trigonal beryllium zinc sulfide (BeZnS$_{2}$) (space group P3m1, #156), under uniaxial strain of +1% in the [0001] direction by DFT (LDA) → mean electron effective mass 0.45 m_e
cubic hafnium nickel tin germanide (Hf$_{4}$Ni$_{4}$Sn$_{3}$Ge) (space group P-43m, #215) by DFT (PBEsol) → mean electron effective mass 0.51 m_e
aluminum nitride (AlN), (0001) biaxial strain, ε = -0.75% by AM05 → mean electron effective mass 0.30 m_e
cubic titanium nickel silicide (TiNiSi) (space group F-43m, #216) by DFT (PBEsol) → mean electron effective mass 0.85 m_e
zinc-blende CdSe (space group F-43m), -0.5% biaxial strain in the (001) plane by DFT (PBE) → mean electron effective mass 0.06 m_e; vs experimental value: CdSe (F-43m): electron mass 0.119 m_e (film, doped, 10.5 nm, 4.2 K, cyclotron resonance)
1T-SnS$_{2}$, (0001) biaxial strain, ε = -1% by PBE+rVV10L → mean electron effective mass 0.42 m_e
trigonal ZrSiC$_{2}$ (space group P3m1, #156), uniaxial [11-20] strain of +2.4%, laterally clamped by DFT (r2SCAN) (remark: doubtful) → mean electron effective mass 0.30 m_e
BeTe (space group F-43m) by TASK → mean electron effective mass 0.34 m_e
BN (space group F-43m), -2% biaxial strain in the (001) plane by non-SCC DFTB (tight binding) → mean electron effective mass 0.52 m_e
zinc-blende AlAs (space group F-43m), -3.6% uniaxial strain along [110] by DFT (r2SCAN) → mean electron effective mass 0.32 m_e; vs experimental value: unstrained AlAs (F-43m): electron mass 0.71 m_e (density-of-states, X minimum)
hexagonal ordered Mg$_{0.5}$Zn$_{0.5}$O (space group P-6m2, #187), (0001) biaxial strain, ε = -1% by PBEsol+U → mean electron effective mass 0.28 m_e
rhombohedral MgCaGe$_{2}$O$_{6}$ (space group R-3, #148) by DFT (PBEsol) → mean electron effective mass 0.40 m_e
rhombohedral NaAsCO (space group R3m, #160) by DFT (LDA) → mean electron effective mass 0.59 m_e
tetragonal gallium aluminum nitride (GaAl$_{2}$N$_{3}$) (space group I4/mmm, #139), (100) biaxial strain, ε = -0.75% by DFT (r2SCAN) → mean electron effective mass 0.50 m_e
rhombohedral ordered In$_{0.5}$Al$_{0.5}$N (space group R-3m, #166), [1-100]–[0001] shear strain: +3.38% by DFT (LDA) → mean electron effective mass 0.32 m_e
rhombohedral beryllium zinc selenide (BeZnSe$_{2}$) (space group R3m, #160), (0001) biaxial strain, ε = +1.5% by DFT (r2SCAN) → mean electron effective mass 0.17 m_e